* 2H-WSSe [P63mc], sheet, 3 layers: PBE (remark: doubtful) IP 3.65 eV
* β-gallium monosulfide [No. 194], nanosheet, 2 layers: r2SCAN+D3(BJ) IP 6.16 eV; vs lab value: GaS (P63/mmc): ionisation energy 6.5 eV (ultraviolet photoemission in ultrahigh vacuum)
* orthorhombic Al1 In2 N3 (010) [No. 44], 10.2 Å film: PBE IP 5.07 eV
* corundum-type gallium sesquioxide (0001), 6.7 Å film: optB86b-vdW IP 7.40 eV
* Zn2SeTe [P3m1], (11-20) surface, 4.1 Å film: PBEsol IP 5.79 eV
* monoclinic Bi1 Sb5 Se2 Te7 [No. 8], nanosheet, 2 layers: r2SCAN+D3(BJ) (remark: doubtful) IP 5.12 eV
* zinc-blende InP [F-43m], (110) surface, 14.5 Å film: r2SCAN IP 5.41 eV; vs lab value: ionisation energy 5.69 eV ((110) face, photoelectric threshold)
* Cl2 I1 P1 Sc2, Br_I defect in a sheet, 1 in 4: RPBE IP 4.71 eV
* orthorhombic calcium difluoride (010), 7.3 Å film: vdW-DF-C09 IP 7.54 eV; vs lab value: CaF2 (Fm-3m): ionisation energy 11.96 eV (printed as work function, counted from valence band top)
* tetragonal zirconium orthogermanate (ZrGeO4) [No. 119], (100) surface, 5.7 Å film: HSE06 IP 7.50 eV
* trigonal Hg2 S1 Se1 (11-20) [No. 156], 6.4 Å film: r2SCAN IP 5.85 eV
* NaSc2AgO4 [C2/m], (010) surface, 6.4 Å film: LDA IP 5.12 eV
* tetradymite-type Sb2SeTe2, nanosheet, 3 layers: HSEsol IP 4.87 eV
* rhombohedral Bi2Se3 [R-3m], sheet, 3 layers: LDA IP 5.82 eV
* orthorhombic S1 Se1 Zn2 (010) [No. 26], 13.7 Å film: PBE IP 5.69 eV
* orthorhombic silver indium disulfide (010), 4.1 Å film: LDA IP 6.19 eV
* β-TaNO (010), 5.0 Å film: HSE06@PBE IP 4.01 eV
* monoclinic Ga1 In1 Se1 Te1 [No. 8], nanosheet, 2 layers: PBE+D3(BJ) (remark: doubtful) IP 5.08 eV
* rhombohedral Al1 As3 Ga3 P1 (11-20) [No. 160], 7.9 Å film: LDA IP 5.22 eV
* In2GaSb3 [P3m1], (11-20) surface, 4.5 Å film: PBEsol IP 4.84 eV
* trigonal Ca1 F6 Sr2 (11-20) [No. 164], 3.9 Å film: LDA IP 7.40 eV
* SrBiS2F [P4/nmm], sheet, 1 layer: optB88-vdW IP 5.44 eV
* monoclinic Sb4 Se3 Te3 (010) [No. 12], 8.3 Å film: HSE06 IP 5.24 eV
* 2H-aluminium nitride (10-10), 10.8 Å film: HSE06@PBE IP 6.53 eV; vs lab value: AlN (P63mc): ionisation energy 9.5 eV (air-exposed epitaxial film, unchanged after sputter and anneal, synchrotron ARUPS)
* tetragonal Ba2 Hf1 O4 (001) [No. 139], 13.6 Å film: PBE IP 3.69 eV
* monoclinic Ge2 S1 Se1 [No. 11], nanosheet, 3 layers: LDA IP 4.63 eV; vs lab value: Ge2 S1 Se1 (alloy, Pnma): ionisation energy 5.6 eV (XPS)
* α-caesium chloride (110) [No. 221], 17.2 Å film: PBE+D3(BJ) IP 5.42 eV; vs lab value: CsCl (Pm-3m): ionisation energy 7.71 eV (photoelectric threshold)
* muriate of potash (KCl), film, in (110) orientation,, about 9 Å thick: HSE06@PBE IP 6.88 eV
* hexagonal boron monophosphide (BP) [No. 194], nanosheet, 3 layers: rev-vdW-DF2 IP 5.33 eV
* cubic trilithium antimonide (110), 18.5 Å film: PBEsol IP 3.94 eV; vs lab value: Li3Sb (α, Na3As type, P63/mmc): ionisation energy 3.9 eV (photoemissive threshold)
* trigonal Cd2 Hg1 Se1 Te2 (11-20) [No. 156], 4.5 Å film: PBE IP 5.29 eV
* orthorhombic titanium(IV) oxide (TiO2) [No. 62], (001) surface, 18.1 Å film: PBEsol+U IP 6.19 eV; vs lab value: TiO2 (P42/mnm): ionisation energy 7.57 eV (single crystal, (001) face, UPS work function plus XPS valence-band edge)